K3Ag(SCN)4 (P21/c): theory against experiment

Volume. Calculations give 21.91 Å³/atom with r²SCAN. Experiment gives 21.78 Å³/atom (293 K, diffraction).